Simulation summary

Compound & Space group & System & observed & Theory & Remark & Result \\
\hline
TaW$_{2}$SnSe$_{3}$S$_{5}$ & P3m1 & (0001) biaxial strain, ε = +2.4% & - & PBE+D3(BJ) & doubtful: the k-mesh, or the interpolation on it, may be too coarse & lattice constant c 24.55 Å; density 7.216 g/cm³; mean distance to the nearest neighbour 2.518 Å; strain normal to the (0001) plane -1.597 % \\
ordered Sc$_{0.8}$In$_{0.2}$N & I4/m & (100) biaxial strain, ε = -2.4% & - & PBE & - & lattice constant c 4.440 Å; density 5.280 g/cm³; mean distance to the nearest neighbour 2.194 Å; shortest distance from Sc to its first shell of neighbours 2.163 Å; longest distance from Sc to its first shell of neighbours 2.341 Å; strain normal to the (100) plane 1.676 % \\
trigonal K$_{1.5}$Na$_{0.5}$CrO$_{4}$ & - & (10$\bar{1}$0) biaxial strain, ε = -2% & unstrained K1.5Na0.5CrO4 (hexagonal, P-3m1): density 2.767 g/cm³; unstrained K1.5Na0.5CrO4 (P-3m1): a = 5.857, c = 7.521 Å (X-ray diffraction) & PBEsol & - & lattice constant c 7.335 Å; density 2.887 g/cm³; mean distance to the nearest neighbour 1.900 Å; shortest distance from Cr to its first shell of neighbours 1.624 Å; longest distance from Cr to its first shell of neighbours 1.655 Å; strain normal to the (10-10) plane 1.457 % \\
Zr$_{2}$InS$_{3}$ & P$\bar{3}$m1 & - & - & PBE & doubtful & lattice constant c 11.34 Å \\
CoPt$_{2}$Cu$_{2}$ & R3m & -1.5% uniaxial strain parallel to [11$\bar{2}$0] & - & PBEsol & - & lattice constant c 31.69 Å; density 14.88 g/cm³; mean distance to the nearest neighbour 2.563 Å; shortest distance from Pt to its first shell of neighbours 2.596 Å; longest distance from Pt to its first shell of neighbours 2.665 Å; mean transverse strain 0.457 % \\
ordered Cd$_{0.25}$Hg$_{0.25}$Zn$_{0.5}$S & P3m1 & (10$\bar{1}$0) biaxial strain, ε = -1% & - & PBEsol & - & lattice constant c 12.96 Å; density 5.453 g/cm³; mean distance to the nearest neighbour 2.365 Å; shortest distance from Cd to its first shell of neighbours 2.475 Å; longest distance from Cd to its first shell of neighbours 2.495 Å; strain normal to the (10-10) plane 1.063 % \\
ordered In$_{0.5}$Ga$_{0.5}$YN$_{2}$ & P$\bar{4}$2m & (100) biaxial strain, ε = -0.75% & - & PBE & - & lattice constant c 4.925 Å; density 5.437 g/cm³; mean distance to the nearest neighbour 2.108 Å; shortest distance from Y to its first shell of neighbours 2.242 Å; longest distance from Y to its first shell of neighbours 2.243 Å; strain normal to the (100) plane 1.021 % \\
NbCrN$_{2}$ & P4/mmm & +1.5% uniaxial strain parallel to [100] & - & PBEsol & - & lattice constant c 4.219 Å; density 7.378 g/cm³; mean distance to the nearest neighbour 2.110 Å; shortest distance from Nb to its first shell of neighbours 2.110 Å; longest distance from Nb to its first shell of neighbours 2.148 Å; mean transverse strain -0.384 % \\
Au$_{2}$BiScO$_{4}$ & P$\bar{3}$m1 & (0001) biaxial strain, ε = -1.5% & - & r2SCAN & doubtful & lattice constant c 12.60 Å \\
2H-aluminium nitride & - & (10$\bar{1}$0) biaxial strain, ε = +0.8% & unstrained AlN (P63mc): density 3.255 g/cm³; unstrained AlN (wurtzite, P63mc): a = 3.11, c = 4.98 Å & LDA & - & lattice constant c 4.972 Å; density 3.318 g/cm³; mean distance to the nearest neighbour 1.876 Å; shortest distance from Al to its first shell of neighbours 1.876 Å; longest distance from Al to its first shell of neighbours 1.893 Å; strain normal to the (10-10) plane -0.496 % \\
TiMoC & P3m1 & (10$\bar{1}$0) biaxial strain, ε = +1.2% & - & PBE & - & lattice constant c 4.882 Å \\
ordered Hf$_{0.25}$Zr$_{0.75}$O$_{2}$ & P$\bar{4}$m2 & (100) biaxial strain, ε = +1.5% & - & PBE & - & lattice constant c 10.69 Å; density 6.875 g/cm³; mean distance to the nearest neighbour 2.069 Å; shortest distance from O to its first shell of neighbours 2.054 Å; longest distance from O to its first shell of neighbours 2.089 Å; strain normal to the (100) plane -1.156 % \\
LiBiTiSnO6 & R3 & +0.75% uniaxial strain along [11-20] & - & r2SCAN & - & lattice constant c 27.69 Å; density 6.614 g/cm³; mean distance to the nearest neighbour 2.001 Å; shortest distance from Li to its first shell of neighbours 2.096 Å; longest distance from Li to its first shell of neighbours 2.542 Å; mean transverse strain -0.112 % \\
B$_{2}$O$_{3}$ (diboron trioxide) & R$\bar{3}$c & - & - & r2SCAN+rVV10 & doubtful: two programs disagree under rev-vdW-DF2 & lattice constant c 17.49 Å \\
Ti3Mo3Al2C4 & P3m1 & -2% biaxial strain in the (10-10) plane & - & PBE & - & lattice constant c 18.32 Å; density 6.087 g/cm³; mean distance to the nearest neighbour 2.198 Å; shortest distance from Mo to its first shell of neighbours 2.086 Å; longest distance from Mo to its first shell of neighbours 2.218 Å; strain normal to the (10-10) plane 1.346 % \\
ordered MgSn$_{0.5}$Si$_{0.5}$N$_{2}$ & I$\bar{4}$ & (100) biaxial strain, ε = +3% & - & PBEsol & - & lattice constant c 9.062 Å; density 4.170 g/cm³; mean distance to the nearest neighbour 1.898 Å; shortest distance from Sn to its first shell of neighbours 2.075 Å; longest distance from Sn to its first shell of neighbours 2.084 Å; strain normal to the (100) plane -3.319 % \\
Zn3InAlO6 & R3m & +0.75% uniaxial strain along [11-20] & - & PBE & - & lattice constant c 41.82 Å; density 5.475 g/cm³; mean distance to the nearest neighbour 1.976 Å; shortest distance from In to its first shell of neighbours 2.201 Å; longest distance from In to its first shell of neighbours 2.212 Å; mean transverse strain -0.245 % \\
BaCuGaP$_{2}$ & I$\bar{4}$m2 & +1% uniaxial strain parallel to [100] & - & PBEsol & - & lattice constant c 12.96 Å; density 5.575 g/cm³; mean distance to the nearest neighbour 2.597 Å; shortest distance from Ga to its first shell of neighbours 2.423 Å; longest distance from Ga to its first shell of neighbours 2.436 Å \\
Mn$_{5}$Si$_{3}$ & P6$_{3}$/mcm & -1% uniaxial strain parallel to [11$\bar{2}$0] & unstrained Mn5Si3 (D8_8, P63/mcm): a = 6.91, c = 4.81 Å; unstrained Mn5Si3 (P63/mcm): density 6.02 g/cm³ (X-ray) & PBEsol & - & lattice constant c 4.554 Å; density 6.822 g/cm³; mean distance to the nearest neighbour 2.280 Å; shortest distance from Si to its first shell of neighbours 2.277 Å; longest distance from Si to its first shell of neighbours 2.684 Å; mean transverse strain 0.254 % \\
K$_{5}$AuAs$_{2}$ & P6$_{3}$/mmc & (10$\bar{1}$0) biaxial strain, ε = +0.8% & unstrained K5AuAs2 (P63/mmc): a = 5.73, c = 19.216 Å (diffraction) & PBEsol & - & lattice constant c 19.30 Å; density 3.311 g/cm³; mean distance to the nearest neighbour 2.992 Å; shortest distance from As to its first shell of neighbours 2.479 Å; longest distance from As to its first shell of neighbours 2.479 Å; strain normal to the (10-10) plane -0.469 % \\
wurtzite zinc monoselenide & P6$_{3}$mc & (10$\bar{1}$0) biaxial strain, ε = +2.4% & unstrained ZnSe (wurtzite, P63mc): a = 4.003, c = 6.54 Å, density 5.26 g/cm³ (300 K) & PBE & - & lattice constant c 6.811 Å; density 4.925 g/cm³; mean distance to the nearest neighbour 2.489 Å; shortest distance from Se to its first shell of neighbours 2.489 Å; longest distance from Se to its first shell of neighbours 2.531 Å; strain normal to the (10-10) plane -1.758 % \\
CuAgB$_{2}$C$_{2}$ & P$\bar{3}$m1 & - & - & rev-vdW-DF2 & doubtful & lattice constant c 9.117 Å \\
Pb2HfTiO6 & P4mm & -1.5% biaxial strain in the (100) plane & - & PBE & doubtful & lattice constant c 4.233 Å; shortest distance from O to its first shell of neighbours 1.769 Å \\
GeO2 & P6222 & at 6 GPa & - & LDA & doubtful & lattice constant c 5.924 Å; mean distance to the nearest neighbour 1.705 Å; shortest distance from Ge to another atom 1.705 Å \\
Cs$_{4}$BiTaCl$_{12}$ & R$\bar{3}$m & - & - & PBE & doubtful & lattice constant c 38.37 Å \\
SnSb$_{7}$ & R3m & -0.5% uniaxial strain parallel to [11$\bar{2}$0] & - & PBE & - & lattice constant c 11.69 Å; density 6.382 g/cm³; mean distance to the nearest neighbour 2.933 Å; shortest distance from Sb to its first shell of neighbours 2.919 Å; longest distance from Sb to its first shell of neighbours 3.458 Å; mean transverse strain 0.181 % \\
Ba2AgAuBi2 & P-6m2 & -1% uniaxial strain along [0001] & - & LDA & doubtful & lattice constant c 8.935 Å \\
InBN2 & P-6m2 & - & - & rev-vdW-DF2 & doubtful & lattice constant c 7.428 Å \\
ilmenite cadmium metastannate & - & (11$\bar{2}$0) biaxial strain, ε = +1.5% & unstrained CdSnO3 (R-3): a = 5.453, c = 14.96 Å; unstrained CdSnO3 (perovskite type, Pnma): density 7.615 g/cm³ (X-ray cell volume) & PBEsol & - & lattice constant c 15.22 Å; density 6.984 g/cm³; mean distance to the nearest neighbour 2.099 Å; shortest distance from Cd to its first shell of neighbours 2.231 Å; longest distance from Cd to its first shell of neighbours 2.504 Å; strain normal to the (11-20) plane -1.354 % \\
PbSnCl4 & R-3m & - & - & rev-vdW-DF2 & doubtful & lattice constant c 33.26 Å \\
YSc$_{2}$InN$_{4}$ & I4/mmm & +2.25% uniaxial strain parallel to [100] & - & PBEsol & - & lattice constant c 9.156 Å; density 5.782 g/cm³; mean distance to the nearest neighbour 2.287 Å; shortest distance from Sc to its first shell of neighbours 2.286 Å; longest distance from Sc to its first shell of neighbours 2.373 Å; mean transverse strain -0.507 % \\
CaC2-type barium dioxide & - & (100) biaxial strain, ε = +1.6% & unstrained BaO2 (CaC2 type, I4/mmm): c = 6.841 Å & PBEsol & doubtful & lattice constant c 6.861 Å \\